DFT results

rock-salt samarium monotelluride (Fm-3m) (valence configuration includes 4f) was studied in B3LYP, where its calculated bandgap energy equals 1.1 eV. In the lab, it shows a band gap of 0.63 eV.
Within r2SCAN, Zr5Pb3 (P63/mcm) is found to have an E_f of -0.4 eV atom⁻¹. In experiments on it, the formation enthalpy is -404 kJ/mol, or -0.524 eV per atom (give or take 0.032, by direct synthesis calorimetry).
211 MAX phase chromium aluminum carbide was studied in PBE, where its mean atomic volume equals 11 Å³/atom.
α-quartz germanium dioxide was studied in B3LYP, where its calculated E_g^dir equals 5.62 eV. In the lab, GeO2 (P3121) shows a band gap of 6.6 eV (hexagonal, quartz type).
Within MS2, KBOC (R3m) is found to have a mean atomic volume of 13 Å³/atom. Measurements on it find a volume of 12.99 Å³/atom (296 K, diffraction).
lithium trivanadate (P2₁/m) was studied in r2SCAN+rVV10, where its length of lattice vector a equals 6.586 Å, its b-axis lattice constant equals 3.539 Å, its unit-cell parameter c equals 11.670 Å and its angle between the a and c axes equals 104.42 °.
Within HSE06, KDP-type ammonium dihydrogen arsenate is found to have a calculated bandgap energy of 6.3 eV.
Within r2SCAN+rVV10, α-aluminum oxyhydroxide is found to have an E_f of -2.5 eV atom⁻¹. In experiments on it, the formation enthalpy is -1003 kJ/mol, or -2.598 eV/atom (powder, calorimetry of the decomposition).
dicobalt silicide (Pnma) was studied in BLYP, where its net spin moment equals 0.3 μB per atom.
Within PBE, BaGd2ZnO5 (Pnma) is found to have a calculated E_g^dir of 2.76 eV.
Within HSE06+D3, barringerite (diiron phosphide) (remark: in its own antiferromagnetic order) is found to have a net spin moment of 0.0 μB per atom. Experimentally, Fe2P (P-62m) has a saturation moment per atom of 0.98 μB (single crystal, 4.2 K, magnetization along the principal axes).
barium magnesium fluoride (Cmc2₁) was studied in PBEsol, at 300 K with vibrations, on the crystal relaxed again in that, where its mean atomic volume equals 15 Å³/atom. As measured, BaMgF4 (Cmc21) has a volume of 14.44 Å³/atom (100 K, diffraction).
Within r2SCAN, trigonal lithium niobate is found to have a modulus of elasticity in shear (isotropic) of 67.1 GPa, an isotropic Young's modulus of 169 GPa, a ν_iso of 0.258, a c11 of 206 GPa, a c12 of 61.9 GPa and a c13 of 68.7 GPa. When it is measured, the shear modulus is 68 GPa, the Young's modulus is 170 GPa, the Poisson's ratio is 0.25, the C11 is 203 GPa (single crystal, constant field), the C12 is 55 GPa (single crystal, 298 K) and the C13 is 75 GPa (single crystal, constant field).
millerite (nickel(II) sulfide) (R3m) was studied in r2SCAN0, where its length of lattice vector a equals 9.969 Å and its unit-cell parameter c equals 3.165 Å. Measurements on it find a = 9.62, c = 3.16 Å (millerite).
Within HSE06, corrected for spin-orbit coupling, tantalum(V) nitride (Cmcm) is found to have a calculated E_g^dir of 2.48 eV.
Gd(NO3)(OH)2 (P21) was studied in HSEsol (remark: in its own antiferromagnetic order), where its net spin moment equals 0.0 μB per atom.
Within r2SCAN+D4, gold is found to have a mean atomic volume of 17 Å³/atom. In experiments on Au (Fm-3m), the volume is 16.96 Å³/atom (diffraction).
Within rVV10, C54 titanium disilicide is found to have a modulus of elasticity in shear (isotropic) of 111 GPa, an isotropic Young's modulus of 262 GPa, a ν_iso of 0.180, a c11 of 305 GPa, a c12 of 21.8 GPa and a c13 of 79.1 GPa. Measurements on it find a shear modulus of 116.9 GPa (single crystal, Hill average of Nakamura's measured elastic constants), a Young's modulus of 258.9 GPa (293 K) and a Poisson's ratio of 0.24.
monoclinic ZrO2 (P21/c) was studied in r2SCAN+D3, where its modulus of elasticity in shear (isotropic) equals 93.0 GPa, its isotropic Young's modulus equals 237 GPa, its ν_iso equals 0.274, its c11 equals 309 GPa, its c12 equals 174 GPa and its c13 equals 75.7 GPa. In experiments on ZrO2 (P21/c), the shear modulus is 97 GPa (monoclinic, polycrystal, extrapolated to zero porosity), the Young's modulus is 245 GPa (monoclinic) and the Poisson's ratio is 0.3 (monoclinic, ceramic).
Within BLYP, thallium (P6₃/mmc) is found to have a c33 of 32.2 GPa, a c44 of 5.4 GPa and a c66 of 1.5 GPa. Measurements on it find a C33 of 54.9 GPa (α-Tl, hcp), a C44 of 7.27 GPa (alpha, hcp, single crystal, 295 K, adiabatic) and a C66 of 2.7 GPa (hcp, 300 K).
Within PBEsol, LiCuVO4 (Imma) is found to have a total (electronic + ionic) dielectric constant of 15. In the lab, LiCuVO4 (Imma) shows a static permittivity of 7.4 (single crystal, along a, 2 K, linear background of quasi-static polarisation loops).
Within r2SCAN, Heusler Mn₂VAl (Fm-3m) is found to have a mean atomic volume of 14 Å³/atom.
Within optB86b-vdW, NaCl-type silver fluoride is found to have an E_f of -1.0 eV atom⁻¹. As measured, it has a formation enthalpy of -205 kJ/mol (at 298 K, from a thermochemical table).
Within RPBE, calcite-type iron borate (remark: without LO-TO splitting) is found to have a top zone-centre optical mode of 1144 cm^-1.
Within revPBE, LiFePO4 (Pnma) is found to have a spin moment at the Fe site of 3.34 μB. In experiments on it, the ordered moment is 4.09 μB (olivine, orthorhombic, for Fe, quoted from earlier work).
Within AM05, Co2SiO4 (Pnma) (remark: in its own antiferromagnetic order) is found to have a net spin moment of 0.0 μB per atom.
Within r2SCAN, magnesite (magnesium carbonate) (R-3c) is found to have a length of lattice vector a of 4.627 Å and a unit-cell parameter c of 14.916 Å. When MgCO3 (R-3c) is measured, a = 4.6, c = 14.91 Å (G0_1 type).
RbClO3 (R3m) was studied in revPBE+D3, where its highest zone-center phonon frequency with LO-TO splitting equals 968 cm^-1.
Within optB86b-vdW, alpha-gallium telluride is found to have a mean atomic volume of 30 Å³/atom. Measurements on GaTe (C2/m) find a volume of 29.94 Å³/atom (diffraction).
manganese tungstate (P2/c) was studied in LDA, where its length of lattice vector a equals 4.613 Å, its b-axis lattice constant equals 5.601 Å, its unit-cell parameter c equals 4.921 Å and its angle between the a and c axes equals 90.83 °. When it is measured, a = 4.83, b = 5.76, c = 4.998 Å (300 K, neutron powder diffraction, on the paper's own axes).
Within r2SCAN+D4, GaF3 (R-3c) is found to have a mean atomic volume of 11 Å³/atom. When it is measured, the volume is 11.77 Å³/atom (293 K, diffraction).
arsenic triiodide (R-3) was studied in HSE06, corrected for spin-orbit coupling, where its calculated E_g^dir equals 3.00 eV.